DFT results

When Zr$_6$NiTe$_2$ (space group P$\bar{6}$2m, hexagonal) is calculated with HSE06, the calculated energy band gap is 0.00 eV.
We ran PBEsol on a (10$\bar{1}$0)-oriented surface of HfMnGe (space group P$\bar{6}$2m, hexagonal) (slab thickness = 5.7 Å) and found that its calculated energy band gap is 0.00 eV.
When a (11$\bar{2}$0)-oriented surface of 2H-CuAlO$_2$ (slab thickness = 7.2 Å) is calculated with PBEsol, the calculated energy band gap is 1.47 eV.
When a sheet of BiSbTe3 (space group R3m) (3 layers) is calculated with HSE06, the calculated energy band gap is 0.56 eV.
We ran PBE+D3(BJ) on Cd2Hg8S8TeSe (space group Pm) and found that its calculated energy band gap is 0.00 eV.
We ran HSE06@PBE on a (11$\bar{2}$0)-oriented surface of hexagonal CdTe (slab thickness = 7.0 Å) and found that its calculated energy band gap is 2.41 eV. In the lab, CdTe (wurtzite, P63mc) shows a band gap of 1.53 eV (nanostructure, micro-photoluminescence).
We ran revPBE+D3 on Bi2Sb2Se3Te3 (space group C2/m) (remark: doubtful: the gap is so narrow that the bands may be crossed or inverted) and found that its calculated energy band gap is 0.03 eV.
We ran r2SCAN on HfNbGe$_2$O$_8$ (space group P422, tetragonal) and found that its calculated energy band gap is 0.00 eV.
When the (110) surface of BC2N (space group P2221) (7.7 Å film) is calculated with MS2, the calculated energy band gap is 0.89 eV. When bulk BC2N (phase not stated) is measured, the band gap is 2.0 eV.
We ran LDA on a sheet of InGaSeTe (space group R3m) (1 layer) and found that its calculated energy band gap is 1.73 eV.
When NaTiWO$_4$ (space group P3m1, trigonal) is calculated with HSE06, the calculated energy band gap is 0.00 eV.
When a 2D slab of Hf$_2$ZrSe$_6$ is calculated with WC, the calculated energy band gap is 0.39 eV.